Calculated properties

IrHf2NbO8 (Cmm2) was studied in MS2, where its theoretical Eg (direct) equals 0.823 eV.
Within HSE06@PBE, cubic Cl₆CsKTe (F-43m) is found to have a theoretical Eg (direct) of 3.670 eV.
Within hybrid DFT (HSE06), PbBi2SnO6 (R32) (at 6 GPa) is found to have a theoretical Eg (direct) of 1.786 eV.
Within DFT (r2SCAN), a sheet of HfSn3Se6S2 (-1.5% biaxial strain in its plane) is found to have a theoretical Eg (direct) of 0.596 eV.
Within GW (G₀W₀@PBE), wurtzite GaN (P63mc) (+1.5% uniaxial strain along [11-20], other dimensions held) is found to have a theoretical Eg (direct) of 2.881 eV. Experiment gives unstrained GaN (2H, P63mc) a band gap of 3.4 eV.
Within r2SCANh, GeCSe4 (Cc) is found to have a theoretical Eg (direct) of 2.024 eV.
ilmenite zinc tin trioxide ((10-10) plane strained biaxially by +1%) was studied in DFT (PBEsol), where its theoretical Eg (direct) equals 1.396 eV. When unstrained ZnSnO3 (R-3) is measured, the band gap is 3.7 eV (powder, optical absorption).
Within DFT (PBE), tetragonal CuGaI₄ (I-4) ((001) plane strained biaxially by +0.75%) is found to have a theoretical Eg (direct) of 1.550 eV.
A 2D sheet of GaInSe₂ (uniaxial strain of +1.6% in the sheet plane, transverse to the shortest primitive vector, no Poisson relaxation) was studied in SCAN, where its theoretical Eg (direct) equals 1.643 eV.
Within hybrid DFT (HSE06), zinc-blende tin monocarbide is found to have a theoretical Eg (direct) of 1.610 eV.
trigonal Pb₂Se₃Sn (P-3m1) (at 1 GPa) was studied in DFT (PBE) (remark: doubtful: the gap is so narrow that the bands may be crossed or inverted), where its theoretical Eg (direct) equals 0.043 eV. Measurements on Pb2Se3Sn (alloy, Fm-3m) find a band gap of 0.1 eV (film, doped, 2 K, infrared Landau-level magneto-spectroscopy).
α-trisilicon tetranitride (under uniaxial strain of -1.5% in the [0001] direction) was studied in DFT (PBEsol), where its theoretical Eg (direct) equals 4.402 eV. Experimentally, unstrained Si3N4 (P31c) has an optical gap of 5.6 eV (powder, diffuse reflectance edge).
trigonal Ag₂BaS₂ (P-3m1) ((10-10) plane strained biaxially by +1.5%) was studied in DFT (r2SCAN), where its theoretical Eg (direct) equals 1.261 eV.
Within HSE06@PBE, monoclinic GaIn₃Se₄ (Pm) (under uniaxial strain of -3.6% in the [100] direction) is found to have a theoretical Eg (direct) of 1.178 eV.
Within MS2, 2H-GeSi is found to have a theoretical Eg (direct) of 1.028 eV.
tetragonal Ba₂O₆SnTi (P4/mmm) (at the lattice parameters of Pb₂SnTiO₆) was studied in GLLB-SC, where its theoretical Eg (direct) equals 4.145 eV.
Within optB88-vdW, rhombohedral barium titanium oxide (R3m) is found to have a theoretical Eg (direct) of 3.056 eV. Measurements on BaTiO3 (P4mm) find a smallest direct gap of 3.05 eV (298 K, optical absorption).
tetragonal NaLaTi₂O₆ (sodium lanthanum titanate) (P4/mmm) (shear strain of +5.4% between the [100] and [001] directions) was studied in PBEsol0, where its theoretical Eg (direct) equals 4.282 eV.
Within HSE06@PBE, orthorhombic CdMg₃S₂Se₂ (Cmm2) ((001) plane strained biaxially by -0.75%) is found to have a theoretical Eg (direct) of 3.123 eV.
CdHg3STe3 (Pmm2) (+2.25% uniaxial strain along [100]) was studied in DFT (r2SCAN) (remark: doubtful: the gap is so narrow that the bands may be crossed or inverted), where its theoretical Eg (direct) equals 0.041 eV.
Within r2SCAN+rVV10, monoclinic BiS₃Sb (C2/m) is found to have a theoretical Eg (direct) of 0.785 eV.
Within HSE06@PBE, monoclinic AsGa₆P₄Sb (Pm) is found to have a theoretical Eg (direct) of 1.228 eV.
A 2D sheet of GeSeSnTe (-0.8% in-plane uniaxial strain perpendicular to the shortest lattice vector) was studied in DFT (PBEsol), where its theoretical Eg (direct) equals 0.713 eV.
Cs2LiLuCl6 (Fm-3m) (at 1.5 GPa) was studied in LDA (VWN), where its theoretical Eg (direct) equals 5.008 eV.
Within r2SCAN+D3(BJ), rhombohedral AsGaInP (R3m) ((0001) plane strained biaxially by +2.4%) is found to have a theoretical Eg (direct) of 0.390 eV.
Within rVV10, alpha-molybdenum(IV) telluride (under uniaxial strain of +1.2% in the [1-100] direction) is found to have a theoretical Eg (direct) of 0.903 eV. Experimentally, MoTe2 (P63/mmc) has a smallest direct gap of 1.06 eV (roughly, as the A exciton's energy, at an unstated temperature, by spectroscopic ellipsometry, on exfoliated multilayer flakes).
monoclinic Be₃O₃SeZn (Pm) (uniaxial ε_[100] = +1.5%, ε⊥ = 0) was studied in DFT (PBEsol), where its theoretical Eg (direct) equals 0.180 eV.
InGaMgO4 (R3m) was studied in DFT (PBE), where its theoretical Eg (direct) equals 2.320 eV.
Within GW (G₀W₀@PBE), w-BN (P63mc) (-0.75% biaxial strain in the (0001) plane) is found to have a theoretical Eg (direct) of 10.31 eV. Experiment gives BN (hexagonal (layered), P63/mmc) a smallest direct gap of 6.42 eV (film, 300 K, photocurrent excitation spectroscopy).
Within HSE06@PBE, KNaMgF4 (I4mm) (-3.6% biaxial strain in the (001) plane) is found to have a theoretical Eg (direct) of 8.763 eV.
Within GW (G₀W₀@PBE), α-PbO2-type tin(IV) oxide (Pbcn) is found to have a theoretical Eg (direct) of 1.985 eV. Experimentally, SnO2 (Pbcn) has a band gap of 3.74 eV (film, optical transmission).
double perovskite barium calcium tungsten oxide (Fm-3m) ((001) plane strained biaxially by -1.6%) was studied in DFT-LDA, where its theoretical Eg (direct) equals 2.832 eV. Measurements on unstrained Ba2CaWO6 (I4/m) find an optical gap of 3.6 eV (at room temperature, from the onset of optical absorption).